Simulation summary

With PBE, we obtain for Ta3Nb (space group Fm-3m) a computed Eg of 0.00 eV.
With rev-vdW-DF2, we obtain for Ge₈SSe₇ (space group Cm) (-1.5% uniaxial strain along [010]) an atomic volume of 23.3 Å^3/atom.
With PBE, we obtain for Ta₂O₅ (space group I4/mmm) (remark: doubtful) a hole effective mass (harmonic mean over directions) of 1.547 m0.
With SevenNet-0 (machine-learned potential), we obtain for MoCr3O8 (space group Cmmm) (at 1.5 GPa) an atomic volume of 10.6 Å^3/atom.
Calculations on zinc-blende SiGe (space group F-43m) with PET-OMAD-S (machine-learned potential) (remark: without LO-TO splitting) yield an ω_max(Γ) of 402 cm-1. In the lab, Si0.5Ge0.5 (diamond-type random alloy, Fd-3m) shows a highest zone-centre phonon of 490 cm⁻¹ (film, 300 K, Raman scattering).
Calculations on L10 MnPd (space group P4/mmm) (+5.4% shear strain between [100] and [001]) with PBEsol yield a maximum spin magnetic moment on a single atom of 3.792 μB. When unstrained MnPd (CuAuI type, P4/mmm) is measured, the ordered moment is 4.4 μB (for Mn, 298 K, neutron diffraction).
With PBE, we obtain for Li₂PdP₂O₇ (space group Imma) a d_max from Li to its first coordination shell of 2.047 Å.
With PBE, we obtain for Hf₂Zr₃TiN₆ (space group P3m1) (-3.6% biaxial strain in the (0001) plane) a DOS within ~0.4 eV of EF of 0.313 states/eV per atom.
Calculations on Ag3Cu3Sn2 (space group Pm) with PET-OMAD-S (machine-learned potential) yield an atomic volume of 16.0 Å^3/atom.
Calculations on InGaPAs (space group P-4m2) with PBEsol yield an atomic volume of 24.0 Å^3/atom.
With MACE-MPA-0 (machine-learned potential), we obtain for AgMg (space group R-3m) an atomic volume of 19.0 Å^3/atom. Measurements on AgMg (Pm-3m) find a volume of 17.64 Å³/atom (diffraction).
Calculations on RuCoNi₂Ge₄ (space group Pm) (-1.5% biaxial strain in the (001) plane) with MACE-MPA-0 (machine-learned potential) yield an elastic strain energy of 5.065 meV atom⁻¹ and a half-trace of the in-plane stress tensor (compression negative) of -3.961 GPa.
Calculations on Hg2O (space group Pn-3m) with PBE yield an atomic volume of 24.9 Å^3/atom.
With GFN1-xTB (tight binding), we obtain for Al8P5As3 (space group Pm) a G_Hill of 34.28 GPa and an isotropic Young's modulus in the Voigt–Reuss–Hill (VRH) scheme of 88.21 GPa.
With LDA, we obtain for Ge2SbAlSe5 (space group P3m1) an atomic volume of 21.9 Å^3/atom.
Calculations on an isolated sheet of NiClI (+1% biaxial strain in its plane) with PBEsol yield a maximum spin magnetic moment on a single atom of 1.334 μB, an elastic strain energy of 0.840 meV atom⁻¹ and an average in-plane stress (tensile positive) of 0.532 N/m.
With PET-OMAD-S (machine-learned potential), we obtain for Co₂ZrSi₂ (space group I4/mmm) (+1.5% uniaxial strain along [001]) an atomic volume of 13.2 Å^3/atom.
Calculations on Ba₂TiTaO₆ (space group P4/mmm) with vdW-DF-cx yield a DOS within ~0.2 eV of EF of 0.213 states/eV per atom.
Calculations on PdSe (space group P63/mmc) (+2% uniaxial strain along [0001], other dimensions held) with PBEsol yield a mean magnitude of the group velocity on the Fermi surface of 4.268 10⁵ m/s, an elastic strain energy of 3.883 meV atom⁻¹ and a uniaxial stress (tension positive) of 3.248 GPa.
Calculations on YLuO3 (space group R32) (+2% biaxial strain in the (11-20) plane) with PBE yield an elastic strain energy of 7.342 meV atom⁻¹ and a half-trace of the in-plane stress tensor (compression negative) of 4.191 GPa.
Calculations on WFeCo2P2 (space group Pmc21) (-1.5% biaxial strain in the (001) plane) with PBE yield a net magnetization of 0.45 Bohr magnetons per atom.
With PET-OMat-S (machine-learned potential), we obtain for Ta₂MoN₃ (space group P-6) an atomic volume of 11.3 Å^3/atom.
Calculations on Mg₃Al₂O₆ (space group R3m) (at 4 GPa) with PBEsol yield an atomic volume of 10.3 Å^3/atom.
Calculations on InGaS₃ (space group R3c) (+3% biaxial strain in the (0001) plane) with r2SCAN yield a strain perpendicular to the (0001) plane of -2.039 %.